Calculated properties

In the lab, Re3B (Cmcm) at ambient pressure shows a volume of 12.21 Å³/atom (diffraction). We ran PET-MAD-S 1.6 (machine-learned potential) on orthorhombic Re3B [Cmcm, no. 63] (at 10 GPa) and found that its V/N is 12.0 Å³ per atom.
We ran PET-OMat-S (machine-learned potential) on orthorhombic CoWP [Pnma, no. 62] (+2% uniaxial strain along [010]) and found that its V/N is 12.3 Å³ per atom.
We ran RPBE on trigonal Sn2GeSi [P3m1, no. 156] and found that its incompressibility is 46 GPa.
We ran revPBE on tetragonal HfZr2Ti2N5 [I4/mmm, no. 139] (-2.4% biaxial strain in the (110) plane) and found that its mean density of states in a window of roughly ±0.2 eV centred on E_F is 0.395 states/eV per atom.
We ran DFT (PBEsol) on IrP3 [Im-3] (on the lattice of IrAs3) and found that its G_H is 89.47 GPa, its aggregate Young's modulus Y (VRH) is 190.5 GPa, its elastic stiffness c11 is 193.0 GPa, its elastic stiffness c12 is 12.95 GPa and its elastic stiffness c44 is 89.08 GPa.
We ran DFT (PBEsol) on tetragonal Ge2HfSnO6 [I4/m, no. 87] and found that its formation energy is -1.82 eV per atom.
When layered LiTiS2 [P-3m1, no. 164] is calculated with DFT (PBE), the mean density of states in a window of roughly ±0.2 eV centred on E_F is 0.535 states/eV per atom and the Fermi velocity averaged over the Fermi surface is 3.547 10⁵ m/s.
Experimentally, SiO2 (quartz, P3121) at ambient pressure has a band gap of 9.0 eV (approximate). When SiO2 [Fd-3m] (at 1.5 GPa) is calculated with HSE06 hybrid DFT, the theoretical band gap is 7.14 eV.
As measured, TiSi2 (Fddd) has a = 4.8, b = 8.268, c = 8.552 Å (diffraction, on the paper's own axes) and a density of 4.043 g/cm³. We ran DFT (PBEsol) on C54 TiSi2 [Fddd] and found that its a-axis lattice constant is 4.757 Å, its cell length b is 8.169 Å, its c-axis length is 8.510 Å, its D_calc is 4.179 g/cm^3, its mean nearest-neighbor separation is 2.524 Å and its distance from silicon to the closest atom in its first coordination shell is 2.517 Å.
Measurements on Ru (hcp, P63/mmc) find a shear modulus of 173 GPa (298 K, annealed) and a Young's modulus of 414 GPa (293 K, static). We ran PBE+rVV10L on Ru [Fm-3m] and found that its mean density of states in a window of roughly ±0.2 eV centred on E_F is 1.090 states/eV per atom, its Fermi velocity averaged over the Fermi surface is 6.736 10⁵ m/s, its G_H is 196.1 GPa, its aggregate Young's modulus Y (VRH) is 488.3 GPa, its elastic stiffness c11 is 492.1 GPa and its elastic stiffness c12 is 233.2 GPa.
As measured, unstrained CrSi2 (C40, P6222) has an electron mass of 12 m_e (density-of-states). When hexagonal CrSi2 (+2.4% uniaxial strain along [0001]) is calculated with DFT (PBEsol), the CBM effective mass is 0.78 mₑ.
We ran r2SCAN+D3(BJ) on tetragonal TeI2 [P4_2/mnm, no. 136] (on the lattice of SeI2) and found that its directionally averaged hole effective mass (harmonic mean) is 0.366 mₑ.
When YBO3 (Cmcm) is measured, the volume is 10.89 Å³/atom (diffraction). When cubic YBO3 [Pm-3m, no. 221] is calculated with DFT (PBEsol), the V/N is 8.2 Å³ per atom.
When hcp Fe [P63/mmc] is calculated with DFT (PBEsol), the wavenumber of the lowest-lying optical phonon at the Brillouin zone centre (negative if imaginary) is 248.7 cm^-1.
We ran PET-OMat-S (machine-learned potential) on Mn6TaPtN2 [P4/mmm] and found that its incompressibility is 133 GPa.
In the lab, unstrained CsPbBr1.5Cl1.5 (alloy, Pnma) shows a band gap of 2.72 eV. We ran HSE06@PBE on rhombohedral Cs2Pb2Br3Cl3 [R-3m, no. 166] (-1% biaxial strain in the (0001) plane) and found that its theoretical minimum direct energy gap is 2.213 eV.